C8H14O6S2 (P-1, triclinic) by B3LYP+SOC => calculated band-gap energy 6.44 eV
HfZr6In (Amm2, orthorhombic), uniaxially strained by +0.8% along [001] by GGA-PBEsol => density of states within about 0.4 eV of the Fermi energy 1.224 states/eV per atom, E_strain 0.494 meV/atom, σ (uniaxial, tension positive) 0.765 GPa
YSc2Al3N6 (Cm, monoclinic) by GGA-PBEsol => calculated minimum vertical band gap 1.157 eV
Fe4TiSi3 (P4/mmm, tetragonal) by MACE-MPA-0 (machine-learned potential) (remark: without LO-TO splitting) => highest phonon wavenumber at q = 0 (without LO–TO splitting) 357 cm^-1
TaPd6Al (P4/mmm, tetragonal), uniaxially strained by +1% along [001] by HSE => calculated band-gap energy 0.00 eV
TaTi2 (Fd-3m) by GGA-PBEsol => mean atomic volume 16.8 Å^3/atom
ordered In0.75Ga0.25P (R-3m, rhombohedral) by PET-MAD-S 1.6 (machine-learned potential) => mean atomic volume 19.7 Å^3/atom
TaTiNbW4Cr (R-3m, rhombohedral), R-3m configuration, 100% heteroatomic pairs by r2SCAN+rVV10 => density of states within about 0.4 eV of the Fermi energy 0.829 states/eV per atom, energy per atom referenced to the R3m atomic arrangement -0.302 meV/atom
C8H12P4 (P-1), at 1.5 GPa by PET-OMAD-S+D3(BJ) (machine-learned potential) => mean atomic volume 9.9 Å^3/atom
C6H18N8O6S2 (P-1, triclinic), under biaxial strain of -1.2% in the (001) plane by SevenNet-0+D3(BJ) (machine-learned potential) => mean atomic volume 9.0 Å^3/atom [observed: unstrained C6H18N8O6S2 (P-1): volume = 9.19 Å³/atom (100 K, diffraction)]
Zr2OsSi2 (C2/m, monoclinic) by MACE-MPA-0 (machine-learned potential) => bulk modulus B_0 179 GPa
PtFe6Ni7 (P4/mmm, tetragonal), at 6 GPa by PET-OMat-S (machine-learned potential) => mean atomic volume 11.3 Å^3/atom
HfRu4Ge3 (Pmmm) by PET-MAD-S 1.6 (machine-learned potential) => mean atomic volume 14.5 Å^3/atom
MoAs2 (C2/m, monoclinic) by r²SCAN => density of states within about 0.2 eV of the Fermi energy 0.327 states/eV per atom
MnPd2Pt9 (P4/mmm) by MACE-MPA-0 (machine-learned potential) => bulk modulus B_0 230 GPa
Ga2Al6N4Sb3As (Cm, monoclinic) by optB88-vdW => density of states within about 0.4 eV of the Fermi energy 0.216 states/eV per atom
VSe (P63/mmc, hexagonal), uniaxially strained by +1.6% along [1-100] by r²SCAN (remark: not the ground state) => total magnetic moment per atom 1.50 μB per atom
LaLuSb2 (P4/mmm, tetragonal) by GGA-PBEsol => mean atomic volume 30.5 Å^3/atom
KAlSe2 (I-42d, tetragonal), at 6 GPa by MACE-MPA-0+D3(BJ) (machine-learned potential) => mean atomic volume 23.7 Å^3/atom
Pb2ZnO2Cl2 (C2/m, monoclinic), at the lattice parameters of Sn2ZnO2Cl2 by r2SCAN+rVV10 => ⟨d_NN⟩ 2.228 Å, Pb-site bond length averaged over the 3 nearest neighbours 2.325 Å
Co8Sn (I4/mmm, tetragonal), ferromagnetic configuration by WC => calculated band-gap energy 0.00 eV
α-CF4 (C2/c, monoclinic) by r2SCAN+D4 => calculated minimum vertical band gap 10.38 eV
NbPtSSe3 (P3m1, trigonal) by r2SCAN+D3(BJ) => formation enthalpy -0.74 eV atom⁻¹
ordered Sc0.4In0.2Ga0.4N (P-1, triclinic), P-1 configuration, 56% heteroatomic pairs by r²SCAN => electron band mass 0.55 m_0